## reidite (ZrSiO<sub>4</sub>) [I4<sub>1</sub>/a]
DFT-LDA results
theoretical electronic band gap: 4.13 eV
expt.: ZrSiO4 (body-centred tetragonal, I41/amd): band gap 6.5 eV (approximate)

## CSi3 [P-6m2]
HSE results
theoretical electronic band gap: 0.00 eV

## Rh<sub>2</sub>PdSn [I4/mmm]
HSE results
theoretical electronic band gap: 0.00 eV

## Pd<sub>3</sub>Au [I4/mmm]
r²SCAN results
theoretical electronic band gap: 0.00 eV

## α-SnS [Pnma], -1% uniaxial strain along [001]
GGA-PBEsol results
remark: doubtful: it relaxed to a cell whose proportions differ from the given one's by over 8%
theoretical electronic band gap: 0.52 eV
expt.: unstrained SnS (alpha-SnS, orthorhombic Pnma): band gap 1.05 eV

## KHg<sub>2</sub>InSe<sub>4</sub> [I222], shear strain of +4.5% between the [100] and [010] directions
WC results
theoretical electronic band gap: 1.19 eV

## AgBrCl [P21/m], +2% uniaxial strain along [010], other dimensions held
rVV10 results
theoretical electronic band gap: 0.00 eV

## Ti<sub>5</sub>Rh<sub>4</sub>Al [P4/mmm]
HSE results
theoretical electronic band gap: 0.00 eV

## Rb<sub>2</sub>NaLiSe<sub>2</sub> [P-4m2]
evGW@r2SCAN results
theoretical electronic band gap: 4.61 eV

## V2TiWS8 [Pmm2]
GGA-PBEsol results
theoretical electronic band gap: 0.00 eV

## MnPt8 [I4/mmm], +2.25% shear strain between [100] and [001]
HSE results
theoretical electronic band gap: 0.00 eV

## Cd2HgZnS4 [P3m1]
DD-RSH-CAM results
theoretical electronic band gap: 2.10 eV

## Li<sub>2</sub>GeSe<sub>2</sub>Te [Imm2], under biaxial strain of +3% in the (001) plane
HISS+SOC results
theoretical electronic band gap: 1.76 eV

## In<sub>2</sub>AlGaP<sub>3</sub>As [Cm], under biaxial strain of -0.5% in the (010) plane
GGA-PBEsol results
theoretical electronic band gap: 1.01 eV

## ZnHg<sub>4</sub>SSe<sub>4</sub> [Imm2], at the lattice parameters of ZnCd<sub>4</sub>SSe<sub>4</sub>
HISS results
theoretical electronic band gap: 0.59 eV

## Ga<sub>4</sub>Al<sub>2</sub>P<sub>3</sub>As<sub>3</sub> [P-4m2]
DD-RSH-CAM results
theoretical electronic band gap: 1.92 eV

## Ba3Zr2SnO9 [P-3m1]
HISS+SOC results
theoretical electronic band gap: 6.29 eV

## ScZn2SbSO5 [P1]
HSE12 results
theoretical electronic band gap: 3.41 eV

## Cs<sub>2</sub>KAc<sub>3</sub>Te<sub>6</sub> [C2/m]
HISS+SOC results
theoretical electronic band gap: 2.43 eV

## Nb<sub>4</sub>Ta<sub>3</sub>Mo<sub>2</sub> [P-3m1], at the lattice parameters of Nb<sub>4</sub>W<sub>3</sub>Mo<sub>2</sub>
TM results
theoretical electronic band gap: 0.00 eV

## Pb4SSe2Te [P2/m]
M06-SX results
theoretical electronic band gap: 0.71 eV

## Na<sub>2</sub>CaGeCl<sub>6</sub> [R3], under biaxial strain of -1.5% in the (0001) plane
DD-PBE0 results
theoretical electronic band gap: 6.23 eV

## KGeO<sub>6</sub>I [P312], [1-100] axis strained uniaxially by +2.4%
OFR2 results
theoretical electronic band gap: 2.63 eV

## Rb<sub>4</sub>Na<sub>2</sub>AsP [P-6m2]
PBEsol+D3(BJ) results
theoretical electronic band gap: 0.22 eV

## Al<sub>3</sub>P<sub>2</sub>Sb [I-4m2], [001] axis strained uniaxially by +2%
TASK results
theoretical electronic band gap: 1.62 eV

## Ga3AlAs3Sb [R3m]
r2SCANh results
theoretical electronic band gap: 0.79 eV

## Mg<sub>3</sub>ZnSe<sub>4</sub> [Amm2]
optB86b-vdW results
theoretical electronic band gap: 2.00 eV

## Ti<sub>2</sub>SSe<sub>3</sub> [Pm], [100] axis strained uniaxially by +3%
HSE06+D3(BJ) results
theoretical electronic band gap: 0.00 eV

## Ca4Ga6O13 [I-43m]
TM results
theoretical electronic band gap: 3.02 eV

## NiPt [R-3m], at the lattice parameters of RuPt
PBEsol+DMFT results
theoretical electronic band gap: 0.00 eV
expt.: unstrained Pt0.5Ni0.5 (alloy, disordered fcc, Fm-3m): band gap 0 eV (a metal, no gap)

## MgZrAu2 [P63/mmc]
HSE results
theoretical electronic band gap: 0.00 eV

## CsNO<sub>3</sub> [Pmmn]
HSE results
theoretical electronic band gap: 5.22 eV